First-principles data

When HgZnGaSb₂ (space group P2/m) is calculated with PBE, the atomic volume is 26.7 Å³ per atom. When vacancy-ordered double perovskite cesium hexachlorotitanate is calculated with PBEsol, the atomic volume is 29.1 Å³ per atom. In experiments on it, the volume is 29.64 Å³/atom (diffraction). We ran PBEsol on NaAlTe₂ (space group I4/mcm) and found that its atomic volume is 28.0 Å³ per atom. When Mn₅NiSnGe (space group Amm2) (-1% uniaxial strain along [001]) is calculated with PBE, the atomic volume is 12.9 Å³ per atom. We ran PBE on Hf₃Zr₂N₅ (space group Immm) and found that its atomic volume is 11.8 Å³ per atom. When violarite (FeNi₂S₄) (+0.75% biaxial strain in the (111) plane) is calculated with PBEsol, the atomic volume is 14.2 Å³ per atom. Experimentally, unstrained FeNi2S4 (Fd-3m) has a volume of 15.14 Å³/atom (diffraction). We ran MACE-MPA-0 (machine-learned potential) on Mg₂HfSnO₆ (space group P4/mmm) and found that its atomic volume is 13.2 Å³ per atom. When PbVN2 (space group R-3m) is calculated with PET-OMat-S (machine-learned potential), the atomic volume is 13.0 Å³ per atom. We ran PET-OMAD-S+D3(BJ) (machine-learned potential) on Co4GeSi3 (space group R3) (at 12 GPa) and found that its atomic volume is 10.1 Å³ per atom. We ran revPBE+D3(BJ) on AuTlO₂ (space group R-3m) and found that its atomic volume is 14.6 Å³ per atom. We ran PBEsol on Tl6SiGeF14 (space group Cmmm) (at 1.5 GPa) and found that its atomic volume is 16.0 Å³ per atom. When CuAu-ordered Ga₂PAs is calculated with PET-OMAD-S (machine-learned potential), the atomic volume is 21.4 Å³ per atom. When CuAl3 (space group P4/mmm) is calculated with PBEsol, the atomic volume is 14.7 Å³ per atom. We ran PET-OMat-S (machine-learned potential) on Hf₃CN₂ (space group P-3m1) (-2% uniaxial strain along [0001]) and found that its atomic volume is 11.9 Å³ per atom. We ran PBE+U on BaTa2V2O11 (space group R-3m) and found that its atomic volume is 16.3 Å³ per atom. We ran LDA on Pb₄SSe₃ (space group P4/mmm) and found that its atomic volume is 26.7 Å³ per atom. We ran r2SCAN on rock-salt zirconium nitride (space group Fm-3m) and found that its atomic volume is 12.1 Å³ per atom. When it is measured, the volume is 11.99 Å³/atom (diffraction). When MgCdSn₂O₆ (space group R3) (at 10 GPa) is calculated with SevenNet-l3i5 (machine-learned potential), the atomic volume is 11.8 Å³ per atom. When gray antimony (Sb) (at 1.5 GPa) is calculated with PBE+D3(BJ), the atomic volume is 29.3 Å³ per atom. In the lab, Sb (R-3m) at ambient pressure shows a volume of 30.14 Å³/atom (diffraction). We ran PBEsol on LiCuS (space group F-43m) and found that its atomic volume is 13.7 Å³ per atom. We ran PBEsol on RuRhAl₂ (space group P2/m) and found that its atomic volume is 13.1 Å³ per atom. We ran r2SCAN on SMoO₆ (space group P4/mbm) and found that its atomic volume is 10.7 Å³ per atom. As measured, SMoO6 (C2/c) has a volume of 14.02 Å³/atom (diffraction). We ran PBE on platinum silicide (space group P2₁3) and found that its atomic volume is 15.3 Å³ per atom. When PtSi (Pnma) is measured, the volume is 14.95 Å³/atom (diffraction). When tetragonal titanium hydride (+0.5% biaxial strain in the (110) plane) is calculated with PBEsol, the atomic volume is 7.0 Å³ per atom. Experimentally, unstrained TiH2 (I4/mmm) has a volume of 7.25 Å³/atom (diffraction).